{"compound": "AgAu3O6", "space_group": "Pc", "method": "HSE06 hybrid DFT", "calculated band gap [eV]": 1.85}
{"compound": "Cu6Se8SnW", "space_group": "F-43m", "method": "HSE06 hybrid DFT", "calculated band gap [eV]": 1.06}
{"compound": "GaMg2N", "space_group": "P63/mmc", "method": "r²SCAN+rVV10", "net moment [μB per atom]": 0.00}
{"compound": "AgSbSr", "space_group": "P63/mmc", "method": "r2SCAN meta-GGA", "volume [Å³ per atom]": 28.6, "experiment": "volume 27.93 Å³/atom (diffraction)"}
{"compound": "As2Cu3K2Na", "space_group": "R-3m", "method": "r2SCAN meta-GGA", "calculated band gap [eV]": 1.20}
{"compound": "AgH2PSr2", "space_group": "P63/mmc", "method": "r²SCAN+rVV10", "volume [Å³ per atom]": 20.2}
{"compound": "BrMoTe4", "space_group": "P-1", "method": "HSE06 hybrid DFT", "calculated band gap [eV]": 1.32}
{"compound": "HLuSe", "space_group": "P-6m2", "method": "HSE06 hybrid DFT", "calculated least direct gap [eV]": 2.71}
{"compound": "As2Hg", "space_group": "P-3m1", "method": "r²SCAN+D4", "density [g/cm³]": 7.09}
{"compound": "cubic BaF2", "space_group": "Fm-3m", "method": "G0W0 with spin-orbit coupling", "calculated band gap [eV]": 10.49, "experiment": "band gap 10.6 eV"}
{"compound": "Mn2SbBr", "space_group": "R-3m", "method": "r²SCAN+rVV10, averaged at 300 K", "mean hole mass [mₑ]": 0.86}
{"compound": "C3Nb4", "space_group": "Pm-3m", "method": "r2SCAN meta-GGA", "mean ε2 of the transitions between bands from 800 to 2500 nm": 34.3, "mean absorption of a small sphere in water from 700 to 1350 nm [μm² per μm³]": 6.6, "mean absorption of a small sphere in water from 400 to 700 nm [μm² per μm³]": 12.4}